crystal	space group	system	method	remark	result	lab value
tetragonal HfTaAg intermetallic	P4/nmm, #129	-	PBEsol	-	formation enthalpy -0.1 eV per atom	-
SnSe2O6	P21/c	-	r2SCAN	-	a 4.809 Å; b lattice parameter 8.593 Å; lattice constant c 7.032 Å; mass density 4.573 g/cc; avg. NN distance rNN 1.743 Å; ∠(a, c) of the conventional cell 111.4 °	a = 4.784, b = 8.529, c = 6.943 Å (single crystal, single-crystal X-ray diffraction, on the paper's own axes), density 4.68 g/cm³ (β, monoclinic, single crystal, calculated from X-ray cell)
cubic TiCo2In intermetallic	Fm-3m, #225	-	r2SCAN	doubtful; without LO-TO splitting	highest Γ-point phonon frequency 232 cm-1	-
AcGaF6	R-3m	at 16 GPa	TASK	-	calculated band gap Eg 9.9 eV	-